Simulation summary

rhombohedral SnBi2PbO6 (space group R3) by DFT (PBEsol) → formation energy -1.35 eV per atom
rhombohedral Be3ZnTe3S (space group R3m), Cm site ordering, fraction of unlike pairs = 50% by r2SCAN meta-GGA → volume per atom 21.8 A^3/atom
tetragonal Zn5In2Se8 (space group I-4m2) by HSE06 hybrid DFT → theoretical lowest direct band-gap energy E_dir 1.905 eV
rhombohedral Mn2InTaO6 (space group R3) by r2SCAN-L → max. atomic spin moment ms 4.448 Bohr magnetons
rhombohedral Mg2NiCu3 (space group R-3m) by PET-OMat-S (machine-learned potential) → volume per atom 14.0 A^3/atom
orthorhombic IrTl2BiO8 (space group Cmmm) by SCAN+rVV10 → theoretical VBM–CBM gap 0.00 eV
tetragonal TiNb2C2 (space group P4/mbm) by RPA@r2SCAN → formation energy -0.43 eV per atom
rhombohedral CoPd2PtTe6 (space group R-3), 1.5 GPa by MACE-MPA-0 (machine-learned potential) → volume per atom 23.2 A^3/atom
C10H24Cu2N4O8 (space group P-1), at 8 GPa by HSE12s (remark: not the ground state) → theoretical VBM–CBM gap 4.13 eV
trigonal ErCu2As2 (space group P-3m1) by MACE-MPA-0 (machine-learned potential) (remark: without LO-TO splitting) → maximum zone-center phonon frequency (no LO-TO splitting) 192 cm^-1
tetragonal iron trigallide (space group P4_2/mnm), uniaxial strain ε = -1.5% along [100] by DFT (PBEsol) → CBM effective mass 0.86 m₀
orthorhombic Fe3Pt4In (space group Pmmm) by DFT (PBEsol) → formation energy -0.23 eV per atom
tetragonal NiGe2SeTe2 (space group I4/mmm) by DFT (PBEsol) (remark: not the ground state; doubtful) → C33 188.0 GPa, C44 23.38 GPa, Hill-averaged Poisson ratio 0.255, aggregate compressional wave velocity VP 4.121 km s⁻¹, shear sound speed (polycrystalline) 2.364 km s⁻¹, Debye temperature (elastic) 280.4 K
orthorhombic WNb2MoAs4 (space group Pmm2) by PET-OMAD-S (machine-learned potential) → wavenumber of the lowest-lying optical phonon at the Brillouin zone centre (negative if imaginary) 63.96 cm^-1
orthorhombic V5Ir (space group Cmmm) by r2SCAN meta-GGA → longest center-to-vertex distance in the V coordination polyhedron 3.033 Å
InB3P4 (space group P3m1) by r2SCAN+rVV10 → lattice constant a 3.136 Å, c-axis lattice parameter 13.88 Å, ρ 3.809 g/cm^3, mean nearest-neighbour distance 2.024 Å
tetragonal Nb5Mn4Ru (space group P4/mmm) by SCAN+rVV10 → volume per atom 14.4 A^3/atom
BaSeI (space group Immm), on the lattice of BaSeBr by HSE06 hybrid DFT → theoretical lowest direct band-gap energy E_dir 2.916 eV
triclinic Ge3SiC2 (space group P1), 5 GPa by r2SCAN meta-GGA → volume per atom 14.2 A^3/atom
Sr3SiO (space group Imma), +1% biaxial strain in the (100) plane by rVV10 (remark: doubtful: the gap is so narrow that the bands may be crossed or inverted) → theoretical lowest direct band-gap energy E_dir 0.119 eV; vs experimental value: Sr3SiO (Pnma): optical gap = 0.84 eV (from a Tauc plot for a direct gap, at room temperature, by diffuse reflectance, on a pressed powder)
orthorhombic Cu2HgSiSe2Te2 (space group Fmm2) by r2SCAN meta-GGA → lattice constant a 8.444 Å, cell parameter along the b axis 8.495 Å, c-axis lattice parameter 11.29 Å, ρ 6.307 g/cm^3, mean nearest-neighbour distance 2.460 Å
Ce2Ir3PdSi4 (space group P-4m2) by SevenNet-0 (machine-learned potential) → volume per atom 17.4 A^3/atom
monoclinic C14H8Te2 (space group P2_1/c) by r2SCAN+D3(BJ) → CBM effective mass 1.80 m₀
ZrTiSe2H2Br2 (space group R3m), -1.5% biaxial strain in the (0001) plane by GW (G0W0@r2SCAN) → theoretical VBM–CBM gap 2.39 eV